| formula | symmetry | case | method | remark | result | experiment |
|---|---|---|---|---|---|---|
| ordered MgMnSe0.5Te1.5 | P3m1, trigonal | - | PBE | not the ground state | maximum site-projected spin moment 4.288 μ_B | - |
| GdAuIn | P-62m | +3% shear strain between [11-20] and [0001] | PBE | - | maximum site-projected spin moment 6.788 μ_B; energy relative to the unstrained structure 3.395 meV per atom; σ_shear 1.513 GPa | - |
| Ni3HgRb4F12 | R-3m, rhombohedral | - | PBE+U | - | maximum site-projected spin moment 1.830 μ_B | - |
| Co3O4 | Fd-3m, cubic | - | WC | - | maximum site-projected spin moment 2.060 μ_B | ordered moment 3.26 μB (spinel, for Co, 4.2 K, Co2+ on tetrahedral A sites) |
| V4Ti2O9 | P-3c1, trigonal | - | r²SCAN | - | maximum site-projected spin moment 2.320 μ_B | - |
| LuFe2O4 | C2/m | - | PBE | - | maximum site-projected spin moment 3.589 μ_B | - |
| hexagonal VBaS3 | - | - | HSE06+D3(BJ) | - | maximum site-projected spin moment 1.312 μ_B | - |
| ZrVSe4 | P-6m2, hexagonal | - | LDA | - | maximum site-projected spin moment 0.772 μ_B | - |
| TiHf2NbO8 | P2 | +1.5% uniaxial strain along [010] | vdW-DF-cx | - | maximum site-projected spin moment 0.407 μ_B | - |
| Al2MnO4 | Fd-3m, cubic | constrained to the MnV2O4 lattice | r²SCAN | - | maximum site-projected spin moment 4.507 μ_B | unstrained Al2MnO4 (cubic, Fd-3m): ordered moment 3.91 μB (for Mn, 4.2 K) |
| O'3-NiNaO2 | C2/m, monoclinic | - | vdW-DF | not the ground state | maximum site-projected spin moment 0.709 μ_B | ordered moment 1 μB (monoclinic Jahn-Teller distorted layered structure, powder, for Ni, neutron diffraction) |
| CdSn3Cu2O6 | P4mm | -0.75% biaxial strain in the (001) plane | PBE+D3(BJ) | doubtful | maximum site-projected spin moment 0.139 μ_B | - |